Computed values

crystal  symmetry  case  measured  theory  remark  result
Ca3Al2P4  C2/c  -  -  a model fitted to full electron-phonon transport (PBEsol, on bands fitted to HSE06's)  -  peak directionally averaged thermoelectric power factor for holes, predicted by a model fit to full matrix elements 4.2 μW/(cm K²); highest direction-averaged electron power factor (PF), modelled by a fit to full matrix elements 4.3 μW/(cm K²)
La3PtSi2  Pnma  -  -  DFT (r2SCAN)  -  shear modulus μ 29 GPa; Young's modulus of elasticity 74 GPa
Ba3NiO5  I4/mcm  gap: HSE06  -  an index that was given by hand  with an index that was given by hand  best focus (BF) difference between two pitches on the photomask 14.6 nm; thickness giving an optical density (OD) of 3 at a wavelength of 193 nm 233 nm; image contrast of the mask's dense lines 99.8 %; n (film, λ = 193 nm) 2.03
Li2(OH)I  Pnma  -  volume = 19.12 Å³/atom (diffraction)  r2SCAN+rVV10  -  mean atomic volume 18.7 Å³/atom